Computed values

crystal  symmetry  system  method  result  observed
half-Heusler CuMgSb  -  (110)-oriented surface, 6.5 Å thick film  r2SCAN meta-GGA  surface energy 0.87 J/m²  -
Y2SnC  P63/mmc  (11-20) surface, 9.0 Å film  DFT-LDA  computed band gap 0.00 eV  -
CaLa9Y2  P4/mmm  neutral Y interstitial, 24-atom cell  r2SCAN meta-GGA  density of states within about 0.4 eV of the Fermi level 1.219 states/eV per atom  -
AgBaP  P63/mmc, #194  -  HSE06 hybrid DFT  lattice constant a 4.507 Å; lattice constant c 8.927 Å; density 5.839 g/cm³; mean distance to the nearest neighbour 2.878 Å; shortest distance between two atoms 2.602 Å  a = 4.496 Å (X-ray diffraction)